Simulation summary

Ni3RuGeSi (space group Pmn21, #31)
functional: PBEsol
enthalpy of formation: -0.45 eV atom⁻¹

WGeSi (space group C2/m)
functional: PBEsol
remark: doubtful: it includes the strain energy of another functional's geometry
enthalpy of formation: -0.21 eV atom⁻¹

Sb2SeTe2 (space group R-3m)
functional: PBE+D3(BJ)
enthalpy of formation: -0.16 eV atom⁻¹

Ge2SbAuTe5 (space group P3m1)
functional: PBEsol
remark: doubtful: it includes the strain energy of another functional's geometry
enthalpy of formation: -0.04 eV atom⁻¹

BiSb3Te6 (space group Cm, #8)
functional: PW91
remark: doubtful: it includes the strain energy of another functional's geometry
enthalpy of formation: -0.14 eV atom⁻¹

ordered Sn0.25Ge0.5Si0.25O2 (space group C2, #5)
functional: SevenNet-0 (machine-learned potential)
enthalpy of formation: -1.88 eV atom⁻¹

TaMoSe4 (space group C2/m, #12), isolated sheet, layer number N = 1
functional: LDA
remark: doubtful: it includes the strain energy of another functional's geometry
enthalpy of formation: -0.66 eV atom⁻¹

Na3BSeS2 (space group C2/c)
functional: r²SCAN
enthalpy of formation: -1.09 eV atom⁻¹

cadmium sulphide (CdS) (space group P63/mmc, #194)
functional: WC
remark: doubtful: it includes the strain energy of another functional's geometry
enthalpy of formation: -0.49 eV atom⁻¹
experiment: CdS (ZnS type): formation enthalpy = -162 kJ/mol

HfZr2SnO8 (space group P-1, #2)
functional: PBE
enthalpy of formation: -2.92 eV atom⁻¹

ordered K2.5Na0.5Sb (space group P3m1, #156)
functional: rev-vdW-DF2
remark: doubtful: it includes the strain energy of another functional's geometry
enthalpy of formation: -0.43 eV atom⁻¹

Li2CdSiO4 (space group C2221, #20)
functional: LDA
remark: doubtful: it includes the strain energy of another functional's geometry
enthalpy of formation: -2.42 eV atom⁻¹

Al3P2As (space group C222)
functional: MACE-MPA-0 (machine-learned potential)
enthalpy of formation: -0.58 eV atom⁻¹

ordered In0.5Ga0.5Se (space group C2/m, #12), isolated sheet, layer number N = 1
functional: PBE+D3(BJ)
enthalpy of formation: -0.34 eV atom⁻¹

ordered Al0.25In0.75P0.5As0.5 (space group Fmm2, #42)
functional: AM05
remark: doubtful: it includes the strain energy of another functional's geometry
enthalpy of formation: -0.26 eV atom⁻¹

Pd2SiGe (space group Pmc21)
functional: PBEsol
enthalpy of formation: -0.55 eV atom⁻¹

Ru2IrNiSi8 (space group P2/m)
functional: LAK
remark: doubtful: it includes the strain energy of another functional's geometry
enthalpy of formation: -0.25 eV atom⁻¹

marcasite-type RuSb2 (space group Pnnm)
functional: PET-OMAD-S (machine-learned potential)
enthalpy of formation: -0.25 eV atom⁻¹
experiment: formation enthalpy = -50.4 kJ/mol (give or take 0.016, by direct synthesis calorimetry)

FeCoNi (space group I4mm, #107)
functional: PBEsol
enthalpy of formation: 0.01 eV atom⁻¹

diaspore-type HGaO2
functional: PBE
remark: doubtful: it includes the strain energy of another functional's geometry
enthalpy of formation: -1.52 eV atom⁻¹
experiment: formation enthalpy = -705.1 kJ/mol (powder, from solubility measurements and heat-capacity entropy)

Cu8O2SeS (space group F-43m, #216)
functional: PBE
enthalpy of formation: -0.19 eV atom⁻¹

RbMo3Te3 (space group P63/m, #176)
functional: PBE
remark: doubtful: it includes the strain energy of another functional's geometry
enthalpy of formation: -0.48 eV atom⁻¹

InAlGa4N6 (space group Cm, #8)
functional: PBEsol
enthalpy of formation: -0.60 eV atom⁻¹

ordered Cd0.6Zn0.4Te (space group Imm2, #44)
functional: MACE-MPA-0 (machine-learned potential)
enthalpy of formation: -0.49 eV atom⁻¹

ordered Sn0.5Ge0.5Bi2Se4 (space group Cm, #8), isolated sheet, layer number N = 1
functional: PBE+D3(BJ)
enthalpy of formation: -0.31 eV atom⁻¹

Ca2MgP2O8 (space group R-3m, #166)
functional: LDA
remark: doubtful: it includes the strain energy of another functional's geometry
enthalpy of formation: -3.09 eV atom⁻¹

ordered Cd0.5Zn0.5S (space group P3m1, #156)
functional: PET-MAD-S 1.6 (machine-learned potential)
enthalpy of formation: -0.89 eV atom⁻¹

Co5Pt (space group P2/m, #10)
functional: PBEsol
enthalpy of formation: 0.01 eV atom⁻¹

Ga6Te4SeS (space group Cm, #8)
functional: LDA
remark: doubtful: it includes the strain energy of another functional's geometry
enthalpy of formation: -0.39 eV atom⁻¹

LaYGeO5 (space group Pc, #7)
functional: SevenNet-0 (machine-learned potential)
enthalpy of formation: -2.93 eV atom⁻¹

TaVNb2O10 (space group Cm)
functional: PBEsol
enthalpy of formation: -2.65 eV atom⁻¹

Ir4Pd2ZnCuB4 (space group P1, #1)
functional: LDA
remark: doubtful: it includes the strain energy of another functional's geometry
enthalpy of formation: -0.23 eV atom⁻¹